DFT results

* HfZrVSe6, isolated sheet, under an in-plane biaxial strain of +2%: PW91 net magnetic moment 0.23 μB per atom
* ordered CuCoAs0.5Sb0.5 (P4mm, No. 99): SevenNet-l3i5 (machine-learned potential) volume 14.4 Å³ per atom
* ordered SnS0.5Se0.5 (R-3m, No. 166): GGA-PBEsol volume 25.0 Å³ per atom
* GeSb (P63/mmc, No. 194): MACE-MPA-0 (machine-learned potential) energy relative to the rocksalt structure 34.97 meV/atom
* Zn3SeTe2 (P3m1, No. 156): GGA-PBEsol formation energy -0.47 eV per atom
* Nb3Ag (Pm-3m): PET-OMat-S (machine-learned potential) volume 18.2 Å³ per atom
* rocksalt NaF (Fm-3m, No. 225), (001)-plane biaxial strain: -2%: MACE-MPA-0 (machine-learned potential) volume 12.9 Å³ per atom [experiment: unstrained NaF (Fm-3m): volume 12.44 Å³/atom (303 K, diffraction)]
* NiCuSe2S2 (P2/m), +4.5% shear strain between [010] and [100]: GGA-PBE computed band gap 0.00 eV
* PtAg2H2 (Immm, No. 71), [010] axis strained uniaxially by +1.5%: GGA-PBE computed band gap 0.00 eV
* ordered LiTa0.5Nb0.5O3 (R-3, No. 148), [1-100] axis strained uniaxially by +1.6%: GGA-PBE mean transverse strain -0.341 %
* Rb2PtS2 (Immm): GGA-PBE (remark: doubtful) hole mass (harmonic mean over directions) 1.421 m_e
* AgMnSi2O6 (C2/c, No. 15): r²SCAN net magnetic moment 0.40 μB per atom
* NbW2MoSi8 (P2/m, No. 10), (010)-plane biaxial strain: +1%: LDA volume 13.6 Å³ per atom
* SnO, isolated sheet: GGA-PBE ionization potential 5.09 eV
* Rb2AgBiCl6 (P4/mmm): GGA-PBE formation energy -1.29 eV per atom
* VNbCSi (R3m, No. 160): LDA density of states within about 0.2 eV of the Fermi level 0.916 states/eV per atom, mean Fermi velocity 3.442 10⁵ m/s